DFT results

1. MoNa₂F₆ in P3̄1m, no. 162, under biaxial strain of +1.5% in the (101̄0) plane, other dimensions fixed: r2SCAN maximum atom-resolved spin moment 1.721 μB, energy difference ΔE with respect to the unstrained lattice -19.11 meV/atom, direction-averaged in-plane stress σ_ip (positive for tension) 1.246 GPa
2. C5H11NO2 in P21/c, at 6 GPa: MACE-MPA-0+D3(BJ) (machine-learned potential) (remark: without LO-TO splitting) highest-frequency Γ mode without LO–TO splitting 3429 cm-1
3. VBaAs₂O₈ in C2/m, no. 12, +0.5% biaxial strain parallel to (001): r2SCAN maximum atom-resolved spin moment 0.991 μB, energy difference ΔE with respect to the unstrained lattice 0.209 meV/atom, direction-averaged in-plane stress σ_ip (positive for tension) 0.778 GPa
4. Fe₂CoSi in Fm3̄m, no. 225: BEEF-vdW net magnetization 1.2 Bohr magnetons per atom [lab value: saturation moment per atom 1.3 μB (polycrystal, 1.8 K, SQUID saturation magnetization)]
5. Rb₂SiH₆ in Fm3̄m, no. 225: mTASK orientationally averaged effective hole mass (harmonic average) 2.605 m₀
6. In₂Mg₃O₆ in R3m, no. 160: G0W0+BSE E_b^exc of the direct-exciton ground state 0.420 eV, refractive index n at 589 nm with electron-hole interaction 1.868
7. Ir₆VSc in P4/mmm, no. 123, [100], [001] shear strain component = +2.25%: HSE06 calculated band gap E_g 0.0 eV
8. SnPd₂SrP in I4mm, no. 107, +2.4% biaxial strain parallel to (001): MS2 mean density of states in a window of roughly ±0.2 eV centred on E_F 0.405 states/eV per atom
9. Sn₇Ir₂Ca in I4/mmm, no. 139: r2SCAN mass density 8.901 g cm⁻³, nearest-neighbor distance averaged over all atoms 2.862 Å, unit-cell edge length a 4.589 Å, c 22.25 Å, average first-shell bond length around the Sn site 3.064 Å
10. C₄H₈N₃O₄As in P1, no. 1: LDA (remark: doubtful) m_e* 5.27 m₀
11. TiPdGe in P-62m, +2.4% uniaxial strain along [0001]: r2SCAN mean ε_trans -0.850 %
12. Pd₄Co₃Fe₈Mn in P4mm, no. 99: TM mean density of states in a window of roughly ±0.4 eV centred on E_F 0.806 states/eV per atom, degree of spin polarisation around E_F -40.87 %, maximum atom-resolved spin moment 2.984 μB